DFT-PBE gives zinc substituting for gallium in monoclinic ordered Ga0.4Al0.6 (space group C2/m) (1 in 16) an a-axis lattice constant of 9.668 Å, a unit-cell edge length b of 2.892 Å, a lattice parameter c of 7.060 Å, an average nearest-neighbor distance at the 12-coordinate dopant site of 2.881 Å and a relative variation of the volume per atom of -0.428 %. DFT-PBEsol gives tetragonal ordered Hf0.5Zr0.5O2 (space group I-4m2) an a-axis lattice constant of 3.991 Å and a lattice parameter c of 10.59 Å. DFT (r2SCAN) predicts that Ag substituting for Mg in T2-MgAl2C2 (space group P-3m1) (1 in 9) has an a-axis lattice constant of 3.378 Å, a lattice parameter c of 5.801 Å, an average nearest-neighbor distance at the 12-coordinate dopant site of 2.685 Å and a relative variation of the volume per atom of 0.970 %. DFT (r2SCAN) gives mercury substituting for aluminum in Heusler NbRu2Al (1 in 8) an a-axis lattice constant of 6.181 Å, an average nearest-neighbor distance at the 8-coordinate dopant site of 2.760 Å and a relative variation of the volume per atom of 1.273 %. DFT-PBE predicts that vanadium substituting for titanium in delta-TiN (1 in 16) has an a-axis lattice constant of 4.241 Å, an average nearest-neighbor distance at the 6-coordinate dopant site of 2.118 Å and a relative variation of the volume per atom of -0.551 %. DFT (r2SCAN) gives phosphorus substituting for sulfur in a sheet of MoS2 (1 in 24) an a-axis lattice constant of 3.196 Å, a separation of the outermost nuclei along the surface normal of 3.096 Å, an average nearest-neighbor distance at the 3-coordinate dopant site of 2.402 Å and a per-atom area change ΔA/A_0 of 0.788 %. Experiment gives VNi2Sn (Fm-3m) a = 6.04 Å (L2_1). DFT-PBE predicts that Heusler VNi2Sn (space group Fm-3m) has an a-axis lattice constant of 6.046 Å, a ρ of 8.625 g/cm3, a mean nearest-neighbour distance of 2.618 Å and an average distance d_avg from Ni to the 8 nearest atoms of 2.618 Å. When PaBr4 (I41/amd) is measured, a = 8.824, c = 7.957 Å (diffraction). DFT-PBEsol predicts that PaBr4 (space group I41/amd) has an a-axis lattice constant of 8.757 Å and a lattice parameter c of 7.931 Å. DFT-PBEsol predicts that nitrogen substituting for carbon (site 4 of 6) in trigonal MoSiC2 (space group P3m1) (1 in 24) has an a-axis lattice constant of 3.081 Å, a lattice parameter c of 16.67 Å, an average nearest-neighbor distance at the 4-coordinate dopant site of 1.993 Å and a relative variation of the volume per atom of -0.391 %. DFT-PBE gives silicon substituting for phosphorus (next to 3 Ga and 1 In) in monoclinic ordered In0.5Ga0.5P0.5As0.5 (space group Cm) (1 in 8) an a-axis lattice constant of 15.40 Å, a unit-cell edge length b of 4.083 Å, a lattice parameter c of 7.201 Å, an average nearest-neighbor distance at the 4-coordinate dopant site of 2.483 Å and a relative variation of the volume per atom of 0.352 %. DFT-PBE predicts that rhombohedral ordered SnS1.75Se0.25 (space group R3m) has an a-axis lattice constant of 7.522 Å and a lattice parameter c of 18.20 Å. DFT-PBE gives C substituting for N (next to 6 Sc) in YSc4N5 (space group C2/m) (1 in 15) an a-axis lattice constant of 10.79 Å, a unit-cell edge length b of 3.256 Å, a lattice parameter c of 7.999 Å, an average nearest-neighbor distance at the 6-coordinate dopant site of 2.303 Å and a relative variation of the volume per atom of 0.735 %. DFT-PBE predicts that silver substituting for cadmium in trigonal ordered Mg0.5Cd0.5S0.5Te0.5 (space group P3m1) (under +1% of biaxial strain in the (0001) plane (on the ordered crystal's own axes), 11.1% Ag) has an a-axis lattice constant of 4.427 Å, a lattice parameter c of 7.116 Å, an average nearest-neighbor distance at the 4-coordinate dopant site of 2.706 Å and a relative variation of the volume per atom of 0.366 %. In the lab, SrCd2Sb2 (P-3m1) shows a = 4.709, c = 7.822 Å (diffraction). DFT-PBEsol gives trigonal SrCd2Sb2 (space group P-3m1) an a-axis lattice constant of 4.708 Å, a lattice parameter c of 7.731 Å, a ρ of 6.221 g/cm3, a mean nearest-neighbour distance of 2.961 Å and an average distance d_avg from Sr to the 6 nearest atoms of 3.332 Å. DFT (r2SCAN) gives trigonal HfWCN (space group P3m1) an a-axis lattice constant of 2.987 Å and a lattice parameter c of 5.787 Å. DFT-PBEsol predicts that tellurium substituting for antimony in hexagonal CsHgSb (space group P63/mmc) (1 in 8) has an a-axis lattice constant of 4.896 Å, a lattice parameter c of 11.39 Å, an average nearest-neighbor distance at the 3-coordinate dopant site of 2.974 Å and a relative variation of the volume per atom of 0.447 %. DFT-PBE gives antimony substituting for selenium in trigonal SnGe2SeTe2 (space group P3m1) (1 in 4) an a-axis lattice constant of 4.212 Å, a lattice parameter c of 11.14 Å, an average nearest-neighbor distance at the 6-coordinate dopant site of 3.017 Å and a relative variation of the volume per atom of 0.339 %. DFT-PBE gives CoWP (space group Pnma) an a-axis lattice constant of 5.783 Å, a unit-cell edge length b of 3.751 Å, a lattice parameter c of 6.746 Å, a ρ of 12.43 g/cm3, a mean nearest-neighbour distance of 2.251 Å and a shortest nearest-neighbor distance of 2.184 Å. Experimentally, Cu2ZnSnS4 (I-4) has a = 5.424, c = 10.861 Å (kesterite). DFT-PBE predicts that kesterite-type Cu2ZnSnS4 has an a-axis lattice constant of 5.473 Å and a lattice parameter c of 10.93 Å. DFT-PBEsol predicts that trigonal In2GaP3 (space group P3m1) (under +0.5% of biaxial strain in the (0001) plane ({111} on the underlying cubic axes)) has an a-axis lattice constant of 4.073 Å and a lattice parameter c of 9.914 Å. DFT-PBE predicts that chlorine substituting for boron (next to 6 Cr and 3 Ti) in hexagonal TiCrB (space group P-62m) (11.1% Cl) has an a-axis lattice constant of 6.125 Å, a lattice parameter c of 3.120 Å, an average nearest-neighbor distance at the 9-coordinate dopant site of 2.351 Å and a relative variation of the volume per atom of 1.967 %. DFT (LDA) gives Si substituting for P (site 4 of 6) in GaAlP2 (space group P3m1) (1 in 18) an a-axis lattice constant of 3.818 Å, a lattice parameter c of 19.00 Å, an average nearest-neighbor distance at the 4-coordinate dopant site of 2.365 Å and a relative variation of the volume per atom of 0.442 %. Measurements on BaSnS2 (P21/c) find a = 6.092, b = 12.162, c = 6.246 Å (monoclinic, P21/c setting, powder XRD, on the paper's own axes) and a density of 4.6298 g/cm³ (monoclinic, from X-ray cell). DFT (LDA) gives monoclinic BaSnS2 (space group P21/c) an a-axis lattice constant of 5.994 Å, a unit-cell edge length b of 11.87 Å, a lattice parameter c of 6.144 Å, a ρ of 4.907 g/cm3, a mean nearest-neighbour distance of 2.666 Å and a lattice parameter β (conventional cell) of 97.59 deg. DFT-PBE predicts that lanthanum substituting for hafnium in orthorhombic ordered PbHf0.5Ti0.5O3 (space group Pmm2) (1 in 4) has an a-axis lattice constant of 3.979 Å, a unit-cell edge length b of 7.853 Å, a lattice parameter c of 4.857 Å, an average nearest-neighbor distance at the 6-coordinate dopant site of 2.470 Å and a relative variation of the volume per atom of 8.970 %. DFT-PBEsol gives sulfur substituting for arsenic (next to 2 Ga and 2 In) in tetragonal In2GaAs3 (space group I-4m2) (1 in 15) an a-axis lattice constant of 4.206 Å, a lattice parameter c of 17.92 Å, an average nearest-neighbor distance at the 4-coordinate dopant site of 2.574 Å and a relative variation of the volume per atom of 0.292 %. DFT-PBE predicts that InBP2 (space group R3m) has an a-axis lattice constant of 3.683 Å, a lattice parameter c of 18.93 Å, a ρ of 4.204 g/cm3, a mean nearest-neighbour distance of 2.136 Å and a shortest nearest-neighbor distance of 1.940 Å. DFT-PBEsol predicts that cadmium substituting for indium in tetragonal InAs (space group I-4m2) (under -3% of biaxial strain in the (001) plane, 25% Cd) has an a-axis lattice constant of 4.175 Å, a lattice parameter c of 6.284 Å, an average nearest-neighbor distance at the 4-coordinate dopant site of 2.599 Å and a relative variation of the volume per atom of -0.070 %. DFT-PBE predicts that sulfur substituting for bismuth in cubic La4BiSb3 (space group Pm-3m) (1 in 4) has an a-axis lattice constant of 6.533 Å, an average nearest-neighbor distance at the 6-coordinate dopant site of 3.165 Å and a relative variation of the volume per atom of -1.764 %. DFT-PBEsol gives cadmium substituting for lithium in hexagonal LiHg3 (space group P63/mmc) (under +1.2% of biaxial strain in the (0001) plane, 1 in 6) an a-axis lattice constant of 6.318 Å, a lattice parameter c of 4.780 Å, an average nearest-neighbor distance at the 12-coordinate dopant site of 3.113 Å and a relative variation of the volume per atom of 1.481 %. PBE+D3(BJ) predicts that trigonal ordered PtS0.4Se1.6 (space group P-3m1) has an a-axis lattice constant of 3.734 Å and a lattice parameter c of 23.84 Å. As measured, unstrained PbTiO3 (P4mm) has a = 3.901, c = 4.15 Å (300 K, synchrotron powder XRD). DFT-PBE gives tetragonal PbTiO3 (space group P4mm) (under +0.5% of biaxial strain in the (001) plane) an a-axis lattice constant of 3.861 Å and a lattice parameter c of 4.710 Å. DFT-PBEsol gives gallium substituting for silicon in hexagonal WSiC2 (space group P63mc) (1 in 8) an a-axis lattice constant of 3.116 Å, a lattice parameter c of 11.15 Å, an average nearest-neighbor distance at the 4-coordinate dopant site of 2.040 Å and a relative variation of the volume per atom of 1.330 %.